DFT results

cubic LiCa2Ga in No. 225
functional: MACE-MPA-0 (machine-learned potential)
Voigt–Reuss–Hill shear modulus: 20.15 GPa
aggregate Young's modulus Y (VRH): 47.84 GPa
elastic stiffness constant C11: 43.40 GPa
elastic stiffness constant C12: 16.51 GPa
elastic stiffness constant C44: 26.43 GPa
Poisson's ratio (Voigt–Reuss–Hill average): 0.187

Zr2Nb3N5 in R-3m
functional: PBEsol
calculated energy band gap: 0.00 eV

rhombohedral ZrVN2 in No. 166, at the lattice parameters of ZrTiN2
functional: PBEsol
N(E) within ~0.2 eV of EF: 0.523 states/eV per atom
average vF: 4.456 10⁵ m/s

monoclinic Ga6AlAs6Sb in No. 8, at p = 1 GPa
functional: PBEsol
unit-cell edge length a: 13.42 Å
lattice constant b: 4.052 Å
c: 12.14 Å
crystallographic density Dx: 5.141 g cm⁻³
average nearest-neighbour interatomic distance: 2.462 Å
shortest Al–neighbor distance in the first coordination shell: 2.440 Å

rhombohedral Li2Mn3GaO8 in No. 166
functional: PET-OMat-S (machine-learned potential)
average volume per atom: 10.3 Å³/atom

HfSSe, sheet, +1.6% biaxial strain in its plane
functional: PBEsol
total energy per atom referenced to zero strain: 5.343 meV atom⁻¹
mean in-plane 2D stress (positive = tensile): 1.406 N/m

orthorhombic TiWCo4 in No. 51
functional: PET-OMat-S (machine-learned potential)
remark: without LO-TO splitting
highest Γ-point phonon frequency: 382 cm^-1

PbTi2SnO6 in P4/mmm
functional: PBEsol
unit-cell edge length a: 3.910 Å
c: 7.819 Å
crystallographic density Dx: 7.190 g cm⁻³
average nearest-neighbour interatomic distance: 2.114 Å
shortest Pb–neighbor distance in the first coordination shell: 2.765 Å
distance from lead to the furthest atom in its first coordination sphere: 2.777 Å

monoclinic Cd2SSe in No. 9
functional: PBEsol
energy relative to the ordered Pmc21 structure: 2.535 meV atom⁻¹

tetragonal InAlN2 in No. 122
functional: PET-OMAD-S (machine-learned potential)
relative energy vs. the P3m1 polymorph: -86.05 meV atom⁻¹

rhombohedral CuFeC2O6 in No. 148, (0001) in-plane biaxial strain of -2.25%
functional: B3LYP
magnetic moment: 0.50 Bohr magnetons per atom

orthorhombic Co2PtPd3Ni6 in No. 25
functional: EAM (force field)
remark: without LO-TO splitting
highest Γ-point phonon frequency: 280 cm^-1

trigonal Ga3NAs2 in No. 156
functional: MACE-MPA-0 (machine-learned potential)
Voigt–Reuss–Hill shear modulus: 25.53 GPa
aggregate Young's modulus Y (VRH): 68.41 GPa
elastic stiffness constant C11: 96.23 GPa
elastic stiffness constant C12: 58.62 GPa
elastic stiffness constant C13: 47.78 GPa
elastic stiffness constant C33: 147.3 GPa

anatase-type ZrO2 in No. 141
functional: LDA
remark: without LO-TO splitting
highest Γ-point phonon frequency: 632 cm^-1
experiment: ZrO2 (monoclinic, P21/c): highest zone-centre phonon = 753 cm⁻¹ (powder, Raman spectroscopy)

rhombohedral Al2O3 in No. 160, (0001) in-plane biaxial strain of -2%
functional: PBE
strain perpendicular to the (0001) plane: 0.974 %

monoclinic P4S3Se3 in No. 8, (001) in-plane biaxial strain of +1.2%
functional: PBE+D3(BJ)
remark: doubtful
N(E) within ~0.2 eV of EF: 0.118 states/eV per atom